Computed values

| compound | space group | case | theory | remark | result | expt. |
|---|---|---|---|---|---|---|
| ordered Ta0.5Nb0.5N | Imm2, orthorhombic | - | rev-vdW-DF2 | doubtful | average DOS within approximately ±0.2 eV of the Fermi level 0.066 states/eV per atom | - |
| β-Cu2HgI4 | I-42m, tetragonal | - | PBEsol | - | E_form -0.38 eV/atom | - |
| ordered In0.5Ga0.5Se | R3m, rhombohedral | - | LDA | - | computed lowest direct band-gap energy E_dir 0.277 eV | - |
| RuFe intermetallic | - | (110) film, ~8 Å thick, outermost Ru replaced by Os | PBE+rVV10L | - | computed band gap 0.00 eV | - |
| ordered Hf0.5Ti0.5C | P4/mmm, tetragonal | (110) face, 4.5 Å thick film | rev-vdW-DF2 | doubtful | average DOS within approximately ±0.2 eV of the Fermi level 0.097 states/eV per atom | - |
| ordered Ta3Sn0.5Si0.5 | Pm-3, cubic | - | PBEsol | - | mean atomic volume 17.3 Å3/atom | - |
| BiBr3 | - | sheet | PBE+D3 | - | electron affinity (EA) 4.29 eV | - |
| fergusonite YNbO4 | C2/c | (010) surface, 16.6 Å film | PBE | - | computed band gap 3.38 eV | bulk YNbO4 (monoclinic fergusonite, C2/c): band gap = 4.55 eV (powder, UV-vis diffuse reflectance) |